{"formula": "CsV₂O₅", "sg": "P4/n, #85", "xc": "r2SCAN+U", "mass per unit volume [g/cc]": 3.44, "measured": "CsV2O5 (monoclinic, P21/c): density = 3.87 g/cm³"}
{"formula": "CdF₂", "sg": "P6₃/mmc, #194", "xc": "hybrid DFT (HSE06)", "calculated minimum direct band gap [eV]": 4.51, "mass per unit volume [g/cc]": 6.72, "formation energy with respect to competing phases [meV per atom]": 206, "measured": "CdF2 (Fm-3m): smallest direct gap = 8.7 eV, density = 6.382 g/cm³ (293 K, given as specific gravity)"}
{"formula": "Bi₄SnTe₇", "sg": "P3̄m1, #164", "xc": "rev-vdW-DF2", "net magnetic moment μ [Bohr magnetons per atom]": 0.00}
{"formula": "As₂O₃", "sg": "P2₁, #4", "xc": "r2SCAN+D4", "calculated band gap [eV]": 3.79, "measured": "As2O3 (phase not stated): band gap = 4.0 eV"}
{"formula": "BaAuTeF", "sg": "P4/nmm, #129", "xc": "r2SCAN+rVV10", "V/N [Å³/atom]": 23.8}
{"formula": "Cs₂CuBi", "sg": "Cmcm, #63", "xc": "DFT (r2SCAN)", "net magnetic moment μ [Bohr magnetons per atom]": 0.00}
{"formula": "Tl₂PtS₂", "sg": "Pbam, #55", "xc": "DFT (r2SCAN)", "compression modulus [GPa]": 45}
{"formula": "HP-Bi2O3", "sg": "P31c", "xc": "DFT (PBE)", "mass per unit volume [g/cc]": 9.17, "formation energy with respect to competing phases [meV per atom]": 44, "cohesion energy [eV atom⁻¹]": 4.03, "measured": "Bi2O3 (P21/c): cohesive energy = 1735.6 kJ/mol (298.15 K, enthalpy of atomisation at 298 K); Bi2O3 (α, P21/c): density = 9.4 g/cm³ (X-ray density)"}
{"formula": "BaBeGe2Te6", "sg": "P1", "xc": "HSEsol", "formation energy [eV atom⁻¹]": -0.53}
{"formula": "Yb2SnF6", "sg": "R-3m", "xc": "DFT (r2SCAN)", "V/N [Å³/atom]": 17.2}
{"formula": "tetragonal SiS₂", "sg": "I4̄2d, #122", "xc": "HSE06+D3", "net magnetic moment μ [Bohr magnetons per atom]": 0.00}
{"formula": "Cs₂EuMg₂Te₄", "sg": "Ima2, #46", "xc": "DFT (PBE)", "mass per unit volume [g/cc]": 4.21, "formation energy with respect to competing phases [meV per atom]": -2, "cohesion energy [eV atom⁻¹]": 2.91}
{"formula": "Tl₂PbSnF₆", "sg": "R3, #146", "xc": "r2SCAN+rVV10", "mass per unit volume [g/cc]": 7.38, "formation energy with respect to competing phases [meV per atom]": 42, "cohesion energy [eV atom⁻¹]": 3.90}
{"formula": "Li₂MnFeO₄", "sg": "P1̄, #2", "xc": "r2SCAN+U", "mass per unit volume [g/cc]": 4.37, "formation energy with respect to competing phases [meV per atom]": 19}
{"formula": "YCu₂(121) surface", "sg": "Imma, #74", "xc": "DFT (r2SCAN)", "work function Φ [eV]": 3.44}
{"formula": "ScIrZn2", "sg": "F-43m", "xc": "DFT (PBE)", "formation energy [eV atom⁻¹]": -0.43}
{"formula": "CsSnI3", "sg": "Cmcm", "xc": "hybrid DFT (HSE06)", "calculated minimum direct band gap [eV]": 2.23}
{"formula": "Na₂TlBSe₄", "sg": "I4̄, #82", "xc": "DFT (r2SCAN)", "calculated minimum direct band gap [eV]": 1.64}
{"formula": "MgHfF₆", "sg": "Fm3̄m, #225", "xc": "hybrid DFT (HSE06)", "calculated band gap [eV]": 9.71}
{"formula": "Fe₅Sc₃O₁₂", "sg": "P1, #1", "xc": "DFT (r2SCAN)", "V/N [Å³/atom]": 10.7}
{"formula": "LiCa4Ge3", "sg": "I4/mcm", "xc": "DFT (r2SCAN)", "mass per unit volume [g/cc]": 3.07, "formation energy with respect to competing phases [meV per atom]": 33, "cohesion energy [eV atom⁻¹]": 3.34, "DOS at the Fermi level [per eV per atom]": 0.76}
{"formula": "Cs2HgSn", "sg": "Cmcm", "xc": "hybrid DFT (HSE06)", "net magnetic moment μ [Bohr magnetons per atom]": 0.00}
{"formula": "LiAgI2", "sg": "P4/mmm", "xc": "DFT (r2SCAN)", "net magnetic moment μ [Bohr magnetons per atom]": 0.00}
{"formula": "MgAlB2", "sg": "R3m", "xc": "DFT (r2SCAN)", "shear modulus [GPa]": 84, "Young's modulus [GPa]": 205}